Calculated properties

hybrid DFT (HSE06) run on Hf2FeSi (I-4m2) finished: calculated band gap = 0.00 eV
DFT-PBEsol run on La2Pd3Au4 (Fmmm), (100)-plane biaxial strain: -2% finished: electronic DOS in a window of about ±0.2 eV centered on the Fermi energy = 0.394 states/eV per atom, strain-induced change in total energy = 12.78 meV per atom, average in-plane stress (σ_xx + σ_yy)/2 (tensile > 0) = -5.443 GPa
DFT (r2SCAN) run on Mo16AgAu (C2/m), uniaxial strain ε = -1.6% along [100] finished: lattice parameter a = 9.862 Å, b lattice parameter = 9.613 Å, length of lattice vector c = 6.339 Å, volumetric mass density = 10.71 g/cc, avg. NN distance r_NN = 2.674 Å, min. Ag–1NN distance = 2.805 Å
DFT-PBEsol run on WSb2 (Pnnm) finished: volumetric mass density = 10.50 g/cc, avg. NN distance r_NN = 2.742 Å, lattice parameter a = 6.448 Å, b lattice parameter = 6.997 Å, length of lattice vector c = 2.997 Å, average of the 6 shortest interatomic distances from the W site = 2.756 Å
PET-OMat-S (machine-learned potential) run on Y5AgIn4 (P4/mmm) finished: bulk modulus B_0 = 58 GPa
vdW-DF-cx run on Sc4GeAsTe2 (P2/m) finished: E_f = -1.24 eV per atom
hybrid DFT (HSE06) run on Fe13Ge3 (Pm-3m), +3% uniaxial strain along [111] finished: magnetic moment = 2.36 μ_B/atom
DFT (r2SCAN) run on Ni2AgCu3 (P4/mmm) finished: E_f = 0.12 eV per atom
DFT (r2SCAN) run on B19 TiPt (Pmma), +4.5% uniaxial strain along [010] finished: lattice parameter a = 4.534 Å, b lattice parameter = 2.888 Å, length of lattice vector c = 4.822 Å, volumetric mass density = 12.78 g/cc, avg. NN distance r_NN = 2.737 Å, min. Pt–1NN distance = 2.737 Å [experimental value: TiPt (Pmma): a = 4.59 Å (powder, X-ray diffraction, on the paper's own axes)]
optB86b-vdW run on Hf4Si2CO (P-3m1) finished: calculated band gap = 0.00 eV
MS-PBEl run on ordered Hf0.5Ti1.5CSe (P3m1) finished: E_f = -1.11 eV per atom
HSEsol run on Pt2Ni3Pb4 (P3m1), 3 GPa finished: electronic DOS in a window of about ±0.2 eV centered on the Fermi energy = 0.348 states/eV per atom